r2SCAN+rVV10 gives Ag2ZnSnS4 (space group I-42m) a formation energy per atom of -0.5 eV atom⁻¹.
r2SCAN+U gives orthorhombic UTa₂O₇ (space group No. 74) a formation energy per atom of -3.3 eV atom⁻¹.
PBEsol gives tetragonal SrMg₉Pt₂ (space group No. 141) a K_0 of 50 GPa.
r²SCAN predicts that orthorhombic ZnPdPt₂O₆ (space group No. 65) has a K_0 of 216 GPa.
the study of a defect (r2SCAN, against HSE06's band edges, with one trapped carrier's self-interaction removed) predicts that iridium-site lithium (Li_Ir) in rhombohedral Sc₃IrO₆ (space group No. 148) has a defect formation energy for a midgap Fermi level, minimized over the allowed atomic chemical potentials of -2.20 eV and a formation energy of the defect on its preferred site (Fermi level at midgap, most favourable chemical potentials) of -2.20 eV.
HSE06 gives Cd2Zn2Te3Se (space group Cmm2) a theoretical band gap of 1.6 eV.
r²SCAN gives a dilute Pd solute in Zr3Si2 (space group P4/mbm) an enthalpy of solution of Pd of -0.35 eV, an enthalpy of solution of Pd at saturation of 0.70 eV and a ΔV_rel(Pd) of 4.1 Å3.
r2SCAN+rVV10 predicts that hexagonal Lu₄AlN₃ (space group No. 194) has an elastic shear modulus of 104 GPa and a modulus of elasticity in tension of 248 GPa.
r2SCAN+rVV10 predicts that Cd8Zn3ReTe12 (space group P1) has a theoretical band gap of 0.4 eV.
When the (110) surface of ZnSe (F-43m) is measured, the ionisation energy is 6.82 eV ((110) face) and the electron affinity is 4.12 eV ((110) face, photoemission ionisation energy minus band gap). HSE06, as a correction to r2SCAN+rVV10 gives the zinc-blende ZnSe (1 1 0) surface an ionization energy (HSE06) of 6.28 eV and an electron affinity (EA) from the HSE06 hybrid functional of 3.81 eV.
r²SCAN gives hexagonal Pd₂Si₃ (space group No. 194) a net magnetic moment μ of 0.0 μB/atom.
r²SCAN predicts that the monoclinic HfTa₅C₆ (1 3 1) surface (space group No. 12) has a surface energy γ of 1.8 J/m^2.
r²SCAN gives monoclinic KCo₂Se₃ (space group No. 11) an average volume per atom of 22 Å³ per atom.
r²SCAN predicts that the tetragonal Hf₃Zr₂Si₄ (2 1 0) surface (space group No. 92) has a surface energy γ of 2.2 J/m^2.
r2SCAN+rVV10 predicts that a neutral copper-site vacancy (V_Cu) in cubic ErCu₄Ag (space group No. 216) (remark: 4f moments left out) has a change in net spin moment caused by a single vacancy of 0.00 μB.
HSE06 predicts that rhombohedral MgZrN₂ (space group No. 166) has a HSE06 conduction-band complexity factor of 4.1, a m_e* (HSE06, lightest direction) of 0.37 m_e, a largest principal electron effective mass (HSE06) of 0.39 m_e, an assured n-type complexity factor calculated with the HSE06 hybrid functional of 4.1, an assured electron density-of-states effective mass (HSE06) of 0.97 m_e and a HSE06 minimum same-k energy spacing from the lowest conduction band to the next near the conduction band minimum (up to 5 eV) of 4.31 eV.